DFT results

GGA-PBEsol predicts that rhombohedral Li2GeMoO6 (space group R-3, no. 148) (strained +4.5% in shear between [11-20] and [1-100]) has a total (electronic + ionic) dielectric constant of 52.0.

In the lab, Zr0.5Hf0.5O2 (alloy, Pca21) shows a static permittivity of 33.66 (at 100 kHz, 12 nm ALD ferroelectric film between TiN electrodes, annealed at 500 °C, from butterfly-shaped voltage sweep, capacitance-voltage). GGA-PBE gives tetragonal ordered Zr0.5Hf0.5O2 (space group I-4m2, no. 119) (with the lattice vectors of ZrTiO4) a total (electronic + ionic) dielectric constant of 12.9.

PBE+D3(BJ) gives HfZrS4 (space group P2/m) (+4.5% shear strain between [010] and [100]) (remark: doubtful) a total (electronic + ionic) dielectric constant of 34.3.

GGA-PBEsol gives rhombohedral ordered LiTa0.5Nb0.5O3 (space group R3, no. 146) a total (electronic + ionic) dielectric constant of 40.9.

GGA-PBEsol predicts that rhombohedral GaF3 (with the lattice vectors of AlF3) has a total (electronic + ionic) dielectric constant of 6.6.

GGA-PBE predicts that monoclinic ordered GeS0.5Se1.5 (space group C2, no. 5) (under uniaxial strain of +1.6% in the [001] direction, other dimensions fixed) has a total (electronic + ionic) dielectric constant of 9.8.

In the lab, PbZr0.5Ti0.5O3 (tetragonal perovskite, mainly c-axis oriented, slight rhombohedral content, P4mm) shows a static permittivity of 250 (film, along c, 300 K, LCR meter). GGA-PBE predicts that tetragonal ordered PbZr0.5Ti0.5O3 (space group P4mm, no. 99) (under uniaxial strain of -3% in the [001] direction, other dimensions fixed) (remark: doubtful) has a total (electronic + ionic) dielectric constant of 114.1.

GGA-PBEsol gives rhombohedral ordered Mg0.5Zn0.5O (space group R-3m, no. 166) (-3% uniaxial deformation along [0001]) a total (electronic + ionic) dielectric constant of 15.1.

PBE+D3(BJ) gives tetragonal LiOH (space group P4/nmm, no. 129) (-2.4% uniaxial deformation along [110]) a total (electronic + ionic) dielectric constant of 7.4.

In experiments on YAlO3 (phase not stated), the static permittivity is 16 (77 K, at 10 GHz). GGA-PBEsol predicts that rhombohedral YAlO3 (space group R-3c, no. 167) has a total (electronic + ionic) dielectric constant of 56.5.

GGA-PBEsol predicts that tetragonal ordered AlP0.75As0.25 (space group I-42m, no. 121) has a total (electronic + ionic) dielectric constant of 10.8.

When unstrained GaP (cubic, F-43m) is measured, the static permittivity is 11.11. GGA-PBEsol predicts that 2H-GaP (under biaxial strain of +1.5% in the (0001) plane) (remark: doubtful) has a total (electronic + ionic) dielectric constant of 12.6.

In the lab, unstrained ZrO2 (phase not stated) shows a static permittivity of 25. GGA-PBEsol predicts that anatase-type ZrO2 (space group I41/amd) (-2.25% uniaxial strain along [001]) has a total (electronic + ionic) dielectric constant of 16.0.

In the lab, GeO2 (P42/mnm) shows a static permittivity of 14.5 (single crystal, in the basal plane, infrared reflectance). GGA-PBEsol gives tetragonal GeO2 (space group I4_1/amd, no. 141) a total (electronic + ionic) dielectric constant of 11.7.

GGA-PBEsol predicts that Ba2ZrSnO6 (space group Fm-3m) has a total (electronic + ionic) dielectric constant of 28.1.

r²SCAN+D3(BJ) gives orthorhombic ordered Sc0.5In0.5N (space group Pmn2_1, no. 31) (+1.6% uniaxial deformation along [001]) a total (electronic + ionic) dielectric constant of 11.7.

GGA-PBE gives 2H-AgGaO2 a total (electronic + ionic) dielectric constant of 11.5.

GGA-PBEsol gives rhombohedral ordered In0.4Al0.6P0.8As0.2 (space group R3m, no. 160) a total (electronic + ionic) dielectric constant of 12.0.

GGA-PBEsol predicts that orthorhombic RbAuSe (space group Cmcm, no. 63) (under biaxial strain of +1.5% in the (001) plane) has a total (electronic + ionic) dielectric constant of 8.6.

In the lab, unstrained C (diamond, Fd-3m) shows a static permittivity of 5.5. GGA-PBEsol predicts that C (space group Fd-3m) (+1.5% uniaxial strain along [001]) has a total (electronic + ionic) dielectric constant of 5.8.

GGA-PBE predicts that GaAl2PAs2 (space group P3m1) (+0.75% biaxial strain in the (0001) plane) (remark: doubtful) has a total (electronic + ionic) dielectric constant of 12.6.

GGA-PBE predicts that trigonal SrCeO3 (space group P3m1, no. 156) (+2.4% (0001) biaxial strain, out-of-plane dimension fixed) has a total (electronic + ionic) dielectric constant of 43.6.

PBE+D3(BJ) gives trigonal Pd3P2S8 (space group P-3m1, no. 164) (under biaxial strain of -0.5% in the (0001) plane) a total (electronic + ionic) dielectric constant of 8.2.

GGA-PBEsol gives trigonal ordered Sn0.25Si0.75C (space group P3m1, no. 156) (under biaxial strain of -3% in the (0001) plane) a total (electronic + ionic) dielectric constant of 11.2.

r²SCAN gives cubic K2SiF6 (+3% (001) biaxial strain, out-of-plane dimension fixed) a total (electronic + ionic) dielectric constant of 6.0.

GGA-PBE gives tetragonal ordered AgAl0.5Ga0.5Se2 (space group I-4, no. 82) (remark: doubtful) a total (electronic + ionic) dielectric constant of 11.3.

In the lab, unstrained WSe2 (P63/mmc) shows a static permittivity of 9 (along c). PBE+D3(BJ) predicts that 2H-WSe2 (under biaxial strain of -3% in the (0001) plane) has a total (electronic + ionic) dielectric constant of 13.5.

GGA-PBEsol gives KH2PO3S (space group Cm) (+2% biaxial strain in the (100) plane) a total (electronic + ionic) dielectric constant of 7.2.

GGA-PBEsol predicts that orthorhombic ordered Mg0.75Zn0.25O (space group Pmm2, no. 25) (under biaxial strain of +1.5% in the (010) plane) has a total (electronic + ionic) dielectric constant of 8.4.

GGA-PBEsol gives trigonal GeC5 (space group P3m1, no. 156) a total (electronic + ionic) dielectric constant of 8.3.

GGA-PBEsol gives Ga2Al3P4As (space group R3m) a total (electronic + ionic) dielectric constant of 11.7.

GGA-PBEsol predicts that ScYAl2N4 (space group P2/m) (remark: doubtful) has a total (electronic + ionic) dielectric constant of 37.3.